First-principles data

full-Heusler Na2TlSb / r²SCAN / modulus of rigidity: 21.1 GPa / Young's modulus E: 50 GPa
Mn2VBr6 [Pnnm] / r2SCAN+U+rVV10 / calculated density: 4.56 g/cm3 / decomposition energy (negative if stable): 50 meV per atom
YCo2B2C [I4/mmm, no. 139] / r²SCAN / largest local moment: 1.02 μB / magnetization: 0.00 T / Fermi-level spin polarization magnitude: 0.0 % / E(lowest non-FM order) − E(FM): -37 meV per magnetic atom
CrB-type ZrNi / r²SCAN / bulk modulus: 147 GPa
K2MoCl6 (potassium hexachloromolybdate(IV)) [I4/m, no. 87] / r2SCAN+U+rVV10 / average volume per atom: 25.9 A^3/atom [experimental value: K2MoCl6 (Fm-3m): volume = 26.55 Å³/atom (diffraction)]
Tl2HgSnTe4 [I-42m, no. 121] / GGA-PBEsol / calculated density: 8.26 g/cm3 / density of states at the Fermi level: 0.04 per eV per atom
BaAl2Se4 [P4/nbm, no. 125] / GGA-PBE / ΔEf: -1.32 eV/atom
LiMnO2 (lithium manganese(III) oxide) [Cm, no. 8] / r2SCAN+U+rVV10 / E(lowest non-FM order) − E(FM): -58.9 meV per magnetic atom
Li11Sr2Ga6 [R-3m, no. 166] / r²SCAN / ΔEf: -0.27 eV/atom
LiBaRhF6 [F-43m, no. 216] / r²SCAN / theoretical smallest direct band-gap energy Eg,dir: 2.58 eV
Mn2TeO6 [P-31c, no. 163] / r²SCAN / theoretical smallest direct band-gap energy Eg,dir: 1.31 eV
gamma-tin(IV) nitride / GGA-PBE / ΔEf: 0.26 eV/atom
LaPtSn [Cmc2_1, no. 36] / r²SCAN / bulk modulus: 89 GPa
CsLiOs2O6 [P6_3/mmc, no. 194] / r²SCAN / largest local moment: 0.84 μB / magnetization: 0.00 T / E(lowest non-FM order) − E(FM): -104 meV per magnetic atom
LiMnTe2 [P-3m1, no. 164] / r²SCAN / ΔEf: -0.71 eV/atom
MgCrO4 (magnesium chromate) [Cmcm, no. 63] / GGA-PBE / net magnetization: 0.00 μB per atom
CrTiNbO6 [P4_2nm, no. 102] / r2SCAN+U / calculated density: 4.97 g/cm3 / decomposition energy (negative if stable): 7 meV per atom
NaNiIO6 [P312, no. 149] / r2SCAN+U / net magnetization: 0.00 μB per atom
MoSBr [F-43m, no. 216] / rev-vdW-DF2 / calculated density: 5.62 g/cm3
OsC2O2I3 [Cm, no. 8] / r2SCAN+D3 / calculated density: 4.48 g/cm3 / decomposition energy (negative if stable): 39 meV per atom
NaCrTe [P4/nmm, no. 129] / r²SCAN / calculated density: 4.56 g/cm3 / decomposition energy (negative if stable): 129 meV per atom / atomization energy per atom: 2.87 eV/atom
ScTaO4 (scandium tantalate) [Pc, no. 7] / r²SCAN / theoretical E_gap: 3.50 eV
U2N2Se [P-3m1, no. 164] / r²SCAN / average volume per atom: 17.9 A^3/atom
BaSb2O6 [P-31m] / r²SCAN / average volume per atom: 15.9 A^3/atom [experimental value: volume = 15.59 Å³/atom (294 K, diffraction)]